TaGe2 (tantalum germanide) [I4/mmm], uniaxially strained by +1% along [100] | PET-OMat-S (machine-learned potential) (remark: without LO-TO splitting) | highest zone-center phonon: 207 cm⁻¹
K2CuBiCl6 (potassium copper bismuth chloride) [Fm-3m] | DFT (PBEsol) | volume: 27.0 Å³ per atom
hexagonal CdTe [P63mc], (0001) biaxial strain, ε∥ = +1.6%, ε⊥ = 0 | r2SCAN+rVV10 | calculated band gap: 1.13 eV; vs experiment: CdTe (P63mc): band gap 1.47 eV (film, UV-Vis absorption)
CuPt-ordered InGaP2 [R3m] | SevenNet-0 (machine-learned potential) | volume: 23.6 Å³ per atom
Cu1 Li2 Na1 Se4 Ti1 [P-42m] | r2SCAN meta-GGA (remark: doubtful: it includes the strain energy of another functional's geometry) | formation energy: -1.20 eV per atom
La2SSe2 [P-6m2], +2.4% biaxial strain in the (10-10) plane | HSE06@PBE | calculated smallest direct gap: 2.427 eV
InGaS2 (indium gallium sulfide), two-dimensional (2D) nanosheet, uniaxial strain of +1.5% in the sheet plane, transverse to the shortest primitive vector | DFT (PBE) (remark: doubtful) | ionization energy: 6.06 eV
Ga6 In2 S3 Se5 [P3m1] | r2SCAN+D3(BJ) (remark: doubtful: it includes the strain energy of another functional's geometry) | formation energy: -0.71 eV per atom